According to HSE06@PBE, the (10-11) surface of Li2ZrN2 in P-3m1 (7.5 Å film) has a computed minimum direct band gap of 2.397 eV. At the HSE06 hybrid DFT level, the (110) surface of zincblende Si0.5Ge0.5 in No. 216 (H-passivated thin film, t = 9.9 Å) shows a computed minimum direct band gap of 1.816 eV. At the PBE0@PBE level, β-cristobalite SiO2 in I-42d shows a computed minimum direct band gap of 8.492 eV. When SiO2 (P42/mnm) is measured, the optical gap is 8.75 eV (single crystal, 290 K, optical absorption threshold). According to r²SCAN+D3(BJ), a freestanding sheet of monoclinic InSe (2L) has a computed minimum direct band gap of 2.053 eV. Experimentally, bulk InSe (rhombohedral, R3m) has a smallest direct gap of 1.35 eV.